DFT results

cubic double perovskite BiNaCs2F6 by PBE -> unit-cell edge length a 9.339 Å, ρ_calc 4.988 g/cm3, average nearest-neighbour interatomic distance 2.502 Å [measured: a = 9.19 Å (diffraction)]
Sn3SSe5 in P3m1, under uniaxial strain of -4.5% in the [0001] direction, other dimensions fixed by PBE+D3(BJ) -> strain energy per atom 6.708 meV/atom, longitudinal stress in uniaxial tension (+) or compression (−) -1.913 GPa
Co2OS in P-6m2, under 10 GPa pressure by r2SCAN -> electronic density of states near the Fermi level (within about 0.2 eV) 0.454 states/eV per atom, mean Fermi velocity ⟨v_F⟩ 2.279 10⁵ m/s
LiAgIn2Te4 (lithium silver indium telluride) in I-4 by PBE+D3 -> volume per atom 33 A^3/atom
wurtzite gallium monophosphide in P63mc by GFN1-xTB (tight binding) -> volume per atom 23 A^3/atom [measured: GaP (F-43m): volume 20.24 Å³/atom (diffraction)]
CsCl-type YAu by PET-OMat-S (machine-learned potential) -> Hill shear modulus 26.44 GPa, Young's modulus (Voigt–Reuss–Hill average) 71.58 GPa, c11 111.4 GPa, c12 66.68 GPa, c44 29.57 GPa, Poisson's ratio from the Hill-averaged bulk and shear moduli 0.354
Mg2SiO4 in P-3m1, +1.5% biaxial strain in the (10-10) plane by HSE06+D3(BJ) -> theoretical bandgap energy 6.4 eV [measured: unstrained Mg2SiO4 (forsterite, Pnma): band gap 7.8 eV]
Hf2VS6 (hafnium vanadium sulfide) in C2/m by PBE+D3(BJ) -> electronic density of states near the Fermi level (within about 0.2 eV) 0.466 states/eV per atom, spin polarisation in the vicinity of the Fermi level 93.96 %, largest on-site spin moment 0.995 μB
MoSi2-type AlAu2 in I4/mmm, under uniaxial strain of -3% in the [001] direction, other dimensions fixed by EAM (force field) (remark: without LO-TO splitting) -> highest phonon wavenumber at q = 0 (without LO–TO splitting) 244 cm^-1
ScYLa2Be4O10 in P1, -1% uniaxial strain parallel to [001] by PBEsol -> theoretical bandgap energy 4.2 eV
ZrSiO4 in F-43m, -1% biaxial strain in the (110) plane by SevenNet-0 (machine-learned potential) -> strain energy per atom 1.506 meV/atom, average in-plane stress (σ_xx + σ_yy)/2 (tensile > 0) -0.989 GPa
Si5C7 in Cm, +1% biaxial strain in the (010) plane, other dimensions held by GFN1-xTB (tight binding) -> electronic density of states near the Fermi level (within about 0.4 eV) 0.123 states/eV per atom
MgSn3Cd2O6 in P4mm, at 3 GPa by r2SCAN (remark: doubtful: the gap is so narrow that the bands may be inverted) -> average electron effective mass 1.23 m₀
wurtzite AlSb in P63mc, +0.8% biaxial strain in the (0001) plane by HSE06@PBE -> theoretical bandgap energy 1.5 eV [measured: unstrained AlSb (sphalerite, F-43m): band gap 1.58 eV (300 K, indirect)]
AuInCl4 (gold indium chloride) in R-3m by PET-OMat-S+D3(BJ) (machine-learned potential) -> frequency of the lowest Γ-point optical mode (negative values denote imaginary frequencies) -104.3 cm^-1
NaCl-type thallium monobromide, cell parameters taken from TlCl by HSE06 -> theoretical minimum direct band gap 2.398 eV [measured: unstrained TlBr (Pm-3m): smallest direct gap 3.02 eV]
cubic scandium sesquioxide in Ia-3 by PBE -> ρ_calc 3.783 g/cm3, average nearest-neighbour interatomic distance 2.100 Å, unit-cell edge length a 9.894 Å, mean Sc-site bond distance (CN = 6) 2.132 Å [measured: density 3.864 g/cm³ (cubic, 298 K), a = 9.849 Å (cubic C-type (bixbyite))]
Nb3Cr2N5 (niobium chromium nitride) in C2/m by r2SCAN (remark: doubtful: it includes the strain energy of another functional's geometry) -> enthalpy of formation -1.0 eV/atom
MgSnZn2O4 (magnesium tin zinc oxide) in Cm, +1.5% uniaxial strain parallel to [001] by LDA -> average electron effective mass 0.22 m₀
Mo2W2SSe7 in Pm, (001) in-plane biaxial strain of +3% by r2SCAN+D3(BJ) -> direction-averaged hole mass m_h (harmonic mean) 0.725 m₀, strain energy per atom 25.42 meV/atom, average in-plane stress (σ_xx + σ_yy)/2 (tensile > 0) 6.538 GPa
Ru-Al compound RuAl2 in I4/mmm, under 5 GPa pressure by PBEsol -> volume per atom 13 A^3/atom
Ge7Si3 in R3m by PBEsol -> enthalpy of formation 0.0 eV/atom
PdNi3Si8 (palladium nickel silicide) in Cmmm by PBE (remark: doubtful: it includes the strain energy of another functional's geometry) -> enthalpy of formation -0.3 eV/atom
Al2B4N5P in Amm2 by PBE+D3(BJ) -> average electron effective mass 0.46 m₀
Cs4BiVCl12 (cesium bismuth vanadium chloride) in P-3m1 by PBE -> volume per atom 35 A^3/atom
Zn3SSeTe in P3m1 by PBE -> direction-averaged hole mass m_h (harmonic mean) 0.207 m₀, Hill shear modulus 26.22 GPa, Young's modulus (Voigt–Reuss–Hill average) 67.69 GPa, c11 93.80 GPa, c12 35.33 GPa
ZrHfO4 (zirconium hafnium oxide) in P-4m2 by PBE -> theoretical bandgap energy 4.3 eV
FeNiSi2 (iron nickel silicide) in Pmn21, (001) in-plane biaxial strain of -3% by PBEsol -> volume per atom 11 A^3/atom
Al2NP in R3m, (0001)-plane biaxial strain: +3%, cell clamped out of plane by LDA -> frequency of the lowest Γ-point optical mode (negative values denote imaginary frequencies) 152.7 cm^-1
CdIn2GeO6 in P-6m2 by r2SCAN -> volume per atom 13 A^3/atom
Lu-Y-Zr-Ta compound LuYZrTa in Pmm2, (001)-plane biaxial strain: -2.25%, cell clamped out of plane by r2SCAN -> average nearest-neighbour interatomic distance 3.045 Å, minimum first-shell distance around Y 3.138 Å, maximum first-shell bond length around yttrium 3.427 Å
Ga2AlP3 (gallium aluminum phosphide) in P3m1 by RPBE (remark: doubtful: it includes the strain energy of another functional's geometry) -> enthalpy of formation -0.5 eV/atom